Calculations on tetragonal CeVO<sub>4</sub> (cerium vanadium oxide) in #141 with r²SCAN yield a volume per atom of 14.7 Å³ per atom. Measurements on it find a volume of 14.73 Å³/atom (diffraction).
With PBE+D3, we obtain for tetragonal Mn-Ni compound MnNi in #123 a volume per atom of 11.3 Å³ per atom. When it is measured, the volume is 11.89 Å³/atom (diffraction).
Calculations on CePt2 in Fd-3m with PET-OMat (a learned potential that was trained on PBE), at its own relaxed structure and not DFT's yield a volume per atom of 19.5 Å³ per atom.
Calculations on filled skutterudite LaRu<sub>4</sub>Sb<sub>12</sub> with rev-vdW-DF2 yield a volume per atom of 24.1 Å³ per atom.
Calculations on alpha-NaVO<sub>3</sub> in #15 with B3LYP yield a volume per atom of 14.7 Å³ per atom. As measured, NaVO3 (Cc) has a volume of 13.74 Å³/atom (diffraction).
Calculations on triclinic AgPd(IO<sub>3</sub>)<sub>3</sub> in #2 with HSE06+D3 yield a volume per atom of 15.1 Å³ per atom. Experimentally, it has a volume of 15.61 Å³/atom (173 K, diffraction).
With r2SCAN+D4, we obtain for langasite-type Sr<sub>3</sub>Ga<sub>3</sub>TaSi<sub>2</sub>O<sub>14</sub> a volume per atom of 13.1 Å³ per atom. In the lab, it shows a volume of 13.15 Å³/atom (diffraction).
Calculations on cubic Ir-Sn compound IrSn<sub>2</sub> in #225 with PBE0 yield a volume per atom of 21.2 Å³ per atom. Experimentally, it has a volume of 21.22 Å³/atom (diffraction).
With vdW-DF-cx, we obtain for monoclinic KInSe<sub>2</sub> (potassium indium selenide) in #15 a volume per atom of 31.7 Å³ per atom. When KInSe2 (C2/c) is measured, the volume is 31.17 Å³/atom (diffraction).
Calculations on β-K3AlF6 in I4/m with HSE yield a volume per atom of 15.5 Å³ per atom.
Calculations on monoclinic Tl<sub>2</sub>SnS<sub>3</sub> (thallium tin sulfide) in #12 with GGA-PBEsol yield a volume per atom of 26.7 Å³ per atom. Measurements on Tl2SnS3 (C2/m) find a volume of 27.15 Å³/atom (diffraction).
Calculations on K3Cu3Th2S7 in Cmcm with GGA-PBEsol yield a volume per atom of 22.8 Å³ per atom. When K3Cu3Th2S7 (Pbcn) is measured, the volume is 23.32 Å³/atom (273 K, diffraction).
Calculations on trigonal TlAgSe<sub>2</sub> (thallium silver selenide) in #162 with PBE+D3 yield a volume per atom of 27.8 Å³ per atom. Measurements on it find a volume of 28.01 Å³/atom (diffraction).
With revPBE+D3, we obtain for orthorhombic Lu-Ni compound LuNi in #62 a volume per atom of 18.0 Å³ per atom.
With AM05, we obtain for NaSc(SeO3)2 in Pnma a volume per atom of 14.7 Å³ per atom. In the lab, it shows a volume of 14.24 Å³/atom (298 K, diffraction).
With PET-OMat (a learned potential that was trained on PBE), at its own relaxed structure and not DFT's, we obtain for MnP-type IrSi in #62 a volume per atom of 14.5 Å³ per atom. When it is measured, the volume is 13.99 Å³/atom (diffraction).
Calculations on brunogeierite (Fe<sub>2</sub>GeO<sub>4</sub>) with r2SCAN+U yield a volume per atom of 10.7 Å³ per atom. Measurements on it find a volume of 10.63 Å³/atom (diffraction).
Calculations on monoclinic BaGa<sub>2</sub>Si<sub>2</sub>O<sub>8</sub> in #15 with revPBE+D3 yield a volume per atom of 15.0 Å³ per atom. When it is measured, the volume is 14.66 Å³/atom (diffraction).
With BLYP, we obtain for hexagonal TbB<sub>2</sub> (terbium boride) in #191 a volume per atom of 12.7 Å³ per atom. Experimentally, it has a volume of 12.20 Å³/atom (diffraction).
Calculations on orthorhombic BaTm<sub>2</sub>ZnO<sub>5</sub> (barium thulium zinc oxide) in #62 with HSEsol yield a volume per atom of 12.9 Å³ per atom. As measured, it has a volume of 13.57 Å³/atom (diffraction).
Calculations on SmPd2Al3 in P6/mmm with AM05 yield a volume per atom of 17.5 Å³ per atom. Experiment gives it a volume of 17.76 Å³/atom (diffraction).
Calculations on monoclinic K<sub>2</sub>Si<sub>2</sub>O<sub>5</sub> in #9 with HSEsol yield a volume per atom of 15.2 Å³ per atom. In the lab, K2Si2O5 (Cc) shows a volume of 15.15 Å³/atom (150 K, diffraction).
With GGA-PBE, we obtain for cubic Ru<sub>2</sub>TiGe (ruthenium titanium germanide) in #225 a volume per atom of 14.1 Å³ per atom.
With r²SCAN, we obtain for monoclinic Hg<sub>2</sub>SO<sub>4</sub> in #13 a volume per atom of 16.9 Å³ per atom. In experiments on it, the volume is 16.61 Å³/atom (diffraction).
With HSE06+D3, we obtain for cubic Cu in #225 a volume per atom of 11.2 Å³ per atom. Experimentally, it has a volume of 11.81 Å³/atom (diffraction).
With LDA, we obtain for tetragonal Cu<sub>2</sub>ZnSnSe<sub>4</sub> (copper zinc tin selenide) in #121 a volume per atom of 21.9 Å³ per atom. Experimentally, it has a volume of 22.93 Å³/atom (diffraction).
Calculations on half-Heusler ErPdBi with PBE+D3 yield a volume per atom of 24.0 Å³ per atom.
With PET-OMat (a learned potential that was trained on PBE), at its own relaxed structure and not DFT's, we obtain for Ni2In-type MnPtGa a volume per atom of 15.1 Å³ per atom. Experiment gives it a volume of 15.08 Å³/atom (diffraction).
With HSE, we obtain for hcp Cd in #194 a volume per atom of 22.2 Å³ per atom. As measured, it has a volume of 21.59 Å³/atom (diffraction).
With HSEsol, we obtain for stannite Cu<sub>2</sub>CoSnS<sub>4</sub> a volume per atom of 19.2 Å³ per atom. As measured, it has a volume of 19.63 Å³/atom (diffraction).
Calculations on rhombohedral SnP<sub>2</sub>S<sub>6</sub> in #146 with BEEF-vdW yield a volume per atom of 25.4 Å³ per atom.
With BEEF-vdW, we obtain for monoclinic Sn<sub>2</sub>P<sub>2</sub>Se<sub>6</sub> in #14 a volume per atom of 28.0 Å³ per atom. Experiment gives it a volume of 25.23 Å³/atom (diffraction).